Calculated properties

1. HgS7Zn6 in #160: DFT-r2SCAN mean atomic volume 20.4 A^3/atom
2. HfSSe5Ti2 in #156: rev-vdW-DF2 enthalpy of formation -1.25 eV atom⁻¹
3. C4MoNb3Ti2 in #156: DFT-HSE06 (remark: doubtful: it includes the strain energy of another functional's geometry) enthalpy of formation -0.44 eV atom⁻¹
4. orthorhombic BaSi2: GW (G0W0@r²SCAN) calculated electronic band gap 1.43 eV; vs measured: band gap = 1.24 eV (diffuse reflectance)